| compound | symmetry | system | expt. | theory | remark | result |
|---|---|---|---|---|---|---|
| TiRuO4 | Cmmm, orthorhombic | - | - | GGA-PBEsol | - | volume 10.4 Å³ per atom |
| NbAs2 | C2/m, monoclinic | - | - | DFT-LDA | - | electronic DOS in a window of about ±0.2 eV centered on the Fermi energy 0.098 states/eV per atom |
| rock-salt KCl | - | (001) surface plane, 9.4 Å film | KCl (Fm-3m): ionisation energy 8.6 eV (slow-electron absorption) | GGA-PBEsol | - | VBM depth below vacuum 6.23 eV |
| MgHgSe2 | P-4m2, tetragonal | - | - | HSE06@PBE | - | calculated largest spacing between adjacent energy levels near the Fermi level 1.337 eV; calculated occupied-unoccupied gap 1.337 eV |
| ScRuGe | P-62m, hexagonal | (10-10) surface plane, 5.9 Å film | - | DFT-LDA | - | electronic DOS in a window of about ±0.2 eV centered on the Fermi energy 0.852 states/eV per atom |
| SmO | Fm-3m | La substituting for Sm, 25% La | - | DFT-LDA | doubtful | electronic DOS in a window of about ±0.4 eV centered on the Fermi energy 1.613 states/eV per atom; spin polarization near the Fermi level 89.21 % |
| Li4OI2 | - | 2D form | - | HSE | - | electron affinity (EA) 1.27 eV |
| Hf2Ge | I4/mcm, tetragonal | O_i^{0}, 24-atom cell | - | r²SCAN | - | electronic DOS in a window of about ±0.4 eV centered on the Fermi energy 0.371 states/eV per atom |
| cubic Sc2O3 | - | V_O^{0}, 40-atom cell | - | GGA-PBEsol | - | mean radial shift ⟨Δr⟩ of the defect's first neighbours (negative if inward) 0.039 Å; largest displacement magnitude among host-lattice atoms 0.068 Å |
| SnGeS4 | I41/a, tetragonal | 2D form, 2 layers | - | rev-vdW-DF2 | - | electron affinity (EA) 4.75 eV |
| CdSnSb2 | P3m1 | neutral Sb-on-Sn antisite, 36-atom cell | - | GGA-PBEsol | - | electronic DOS in a window of about ±0.4 eV centered on the Fermi energy 0.314 states/eV per atom |
| RuCuAl4 | I422, tetragonal | Co_Ru, 1 in 4 | - | GGA-PBEsol | - | electronic DOS in a window of about ±0.4 eV centered on the Fermi energy 0.485 states/eV per atom |
| SnSiGe2 | C2/m, monoclinic | - | - | PET-MAD-S 1.6 (machine-learned potential) | - | volume 24.9 Å³ per atom |
| Mg4ZnO5 | C2/m | - | - | HSE06@PBE | - | calculated VBM–CBM gap 5.41 eV |
| W2MoS3Se3 | Cm, monoclinic | 2D form, 1 layer | - | MACE-MPA-0+D3(BJ) (machine-learned potential) | - | ΔH_f -0.70 eV/atom |
| Sc2AlAs3 | Immm, orthorhombic | (001) surface plane, 11.5 Å film | - | GGA-PBE | - | surface energy γ 1.04 J/m^2 |
| Si3CO8 | C2 | Al substituting for Si (site 2 of 2), 1 in 12 | - | HSEsol | - | calculated largest spacing between adjacent energy levels near the Fermi level 6.907 eV; calculated occupied-unoccupied gap 0.357 eV; net spin magnetisation per cell 1 μB; largest on-site spin moment 0.255 μB |
| SnGe3Te4 | Cm, monoclinic | - | - | HSE06@PBE | - | calculated VBM–CBM gap 0.73 eV |
| In2CO | P3m1, trigonal | N_O, 1 in 9 | - | GGA-PBE | - | substitution energy 2.80 eV |
| δ3-MoN | - | O_i^{0}, 32-atom cell | - | GGA-PBEsol | - | electronic DOS in a window of about ±0.4 eV centered on the Fermi energy 0.419 states/eV per atom |
| HfTiO4 | P21/m, monoclinic | (010) surface plane, 3.6 Å film | - | WC | doubtful: it includes the strain energy of another functional's geometry | surface energy γ 0.61 J/m^2 |
| rutile VO2 | P42/mnm, tetragonal | - | - | r²SCAN | - | electronic DOS in a window of about ±0.2 eV centered on the Fermi energy 0.460 states/eV per atom; spin polarization near the Fermi level 100 %; largest on-site spin moment 0.902 μB |
| Sc2Pb | P63/mmc, hexagonal | (10-10) surface plane, 8.9 Å film | - | DFT-LDA | - | electronic DOS in a window of about ±0.2 eV centered on the Fermi energy 1.601 states/eV per atom |
| MgSiO3 | R3c, rhombohedral | (11-20) surface plane, 9.8 Å film | - | HSE | - | electron affinity (EA) 2.68 eV |